{"formula": "BaSbSe2F", "sg": "P-1, no. 2", "xc": "r2SCAN+rVV10", "volume [Å³/atom]": 27.1, "expt.": "volume = 26.88 Å³/atom (293 K, diffraction)"}
{"formula": "Mn2RhTe6", "sg": "C2/m, no. 12", "xc": "r2SCAN+rVV10", "net moment [μB/atom]": 0.66}